First-principles data

| Crystal | Symmetry | Case | Functional | Remark | Result | experimental value |
|---|---|---|---|---|---|---|
| hexagonal manganese telluride (MnTe) | P6$_3$/mmc | - | PBEsol | - | atomic volume 21.5 Å³/atom | volume 24.89 Å³/atom (diffraction) |
| dyscrasite (Ag$_3$Sb) | Pmm2 | biaxial ε$_∥$ = +1%, (100) plane | r2SCAN | - | cell length a 3.152 angstrom; b-axis length 4.759 angstrom; c lattice constant 5.293 angstrom; theoretical density 9.315 g/cc; avg. NN distance r$_{NN}$ 2.934 angstrom; shortest Ag–neighbor distance in the first coordination shell 2.911 angstrom | Ag3Sb (Pmm2): a = 3.008, b = 4.828, c = 5.214 Å (diffraction, on the paper's own axes); unstrained Ag3Sb (dyscrasite, Pmm2): density 9.74 g/cm³ |
| CdHgZn2S4 | P3m1 | - | PBEsol | - | electron band mass 0.11 m_0 | - |
| ZrIr2 | Fd-3m | - | r2SCAN | without LO-TO splitting | highest-frequency Γ mode without LO–TO splitting 255 1/cm | - |
| FeCoC2O6 | R-3 | -1.6% biaxial strain in the (0001) plane | SevenNet-l3i5 (machine-learned potential) | - | E$_{strain}$ 3.617 meV per atom; average in-plane stress (σ$_{xx}$ + σ$_{yy}$)/2 (tensile > 0) -3.682 GPa | - |
| cubic cesium yttrium silver chloride (Cs$_2$YAgCl$_6$) | Fm-3m | biaxial ε$_∥$ = -1%, (001) plane | PBEsol | - | theoretical density 3.840 g/cc; avg. NN distance r$_{NN}$ 2.823 angstrom; shortest Cl–neighbor distance in the first coordination shell 2.595 angstrom; longest center-to-vertex distance in the Cl coordination polyhedron 2.729 angstrom; strain along the (001) plane normal 1.015 % | - |
| TaWS$_2$Se$_2$ | - | two-dimensional crystal | PBEsol | - | cell length a 3.295 angstrom; b-axis length 5.703 angstrom; avg. NN distance r$_{NN}$ 2.454 angstrom; separation of the outermost nuclei along the surface normal 3.435 angstrom; shortest W–neighbor distance in the first coordination shell 2.396 angstrom; longest center-to-vertex distance in the W coordination polyhedron 2.547 angstrom | - |
| tetragonal ordered Si$_{0.5}$Ge$_{0.5}$ | I-4m2 | +3% [110] uniaxial strain, lateral dimensions fixed | GFN1-xTB (tight binding) | - | E$_{strain}$ 7.425 meV per atom; uniaxial stress (tension positive) 3.384 GPa | - |
| In2Ga3AlN6 | P3m1 | - | PET-OMAD-S (machine-learned potential) | - | lowest zone-center optical phonon frequency (negative if imaginary) 54.05 1/cm | - |
| trigonal tantalum tungsten nitride (TaWN$_2$) | P-3m1 | - | PBE | - | atomic volume 10.5 Å³/atom | - |
| CdZrCSe | P3m1 | - | r2SCAN+SOC | - | E$_f$ -0.09 eV atom⁻¹ | - |
| monoclinic ordered Sb$_{0.5}$P$_{0.5}$As$_2$Ga$_2$ | Cm | - | PBE | doubtful: the gap is so narrow that the bands may be inverted | hole conductivity effective mass (directional harmonic mean) 0.540 m_0 | - |
| trigonal ScGe$_2$SbSe$_5$ | P3m1 | - | SCAN | doubtful: it includes the strain energy of another functional's geometry | E$_f$ -0.66 eV atom⁻¹ | - |
| monoclinic AsPN$_2$Br$_4$ | Cm | constrained to the AsPN$_2$Cl$_4$ lattice | PBE+D3(BJ) | - | avg. NN distance r$_{NN}$ 1.950 angstrom; average Br-site bond length (first coordination sphere) 2.256 angstrom | - |
| NbS2Cl2 | C2/m | -3.6% uniaxial strain along [001] | PBE+D3(BJ) | - | cell length a 6.200 angstrom; b-axis length 11.12 angstrom; c lattice constant 6.361 angstrom; theoretical density 3.659 g/cc; avg. NN distance r$_{NN}$ 2.322 angstrom; shortest Nb–neighbor distance in the first coordination shell 2.484 angstrom | NbS2Cl2 (C2/m): a = 6.278, b = 11.091, c = 6.693 Å (crystal structure determination, on the paper's own axes); unstrained NbS2Cl2 (monoclinic, C2/m): density 3.45 g/cm³ (X-ray density) |
| monoclinic SnSi$_4$C | Cm | biaxial ε$_∥$ = -0.75%, (010) plane | MACE-MPA-0 (machine-learned potential) | - | atomic volume 19.6 Å³/atom | - |
| orthorhombic V$_3$Si$_4$As$_2$ | C222 | - | PBEsol | - | atomic volume 13.2 Å³/atom | - |
| D022 hafnium trialuminide | - | - | r2SCAN | - | stiffness matrix element C13 53.34 GPa; stiffness matrix element C33 229.3 GPa; stiffness matrix element C44 101.5 GPa; VRH Poisson's ratio 0.182; v$_L$ (polycrystal) 6.164 km s⁻¹; polycrystalline transverse sound velocity 3.843 km s⁻¹ | - |
| orthorhombic barium tantalum titanium oxide (Ba$_3$TaTi$_2$O$_9$) | Cmmm | - | WC | - | density of states N(E) averaged over approximately E$_F$ ± 0.4 eV 0.187 states/eV per atom | - |
| orthorhombic platinum nickel silicide (PtNiSi$_2$) | Pmn2$_1$ | uniaxial strain ε = -3% along [010] | PBE | - | density of states N(E) averaged over approximately E$_F$ ± 0.2 eV 0.296 states/eV per atom; E$_{strain}$ 7.578 meV per atom; uniaxial stress (tension positive) -5.721 GPa | - |
| Mo4Se3Te5 | Pm | +2% biaxial strain in the (001) plane | PBE | - | theoretical band gap E$_g$ 0.00 eV | - |
| TiCr2Ge6 | C222 | -4.5% biaxial strain in the (001) plane | BLYP | - | atomic volume 15.2 Å³/atom | - |
| GaAl4P5 | Imm2 | - | r2SCAN | - | atomic volume 20.5 Å³/atom | - |
| orthorhombic ordered AlP$_{0.75}$As$_{0.25}$ | Amm2 | - | GW (G0W0@PBE) | - | theoretical lowest direct band-gap energy E$_{dir}$ 2.167 eV | - |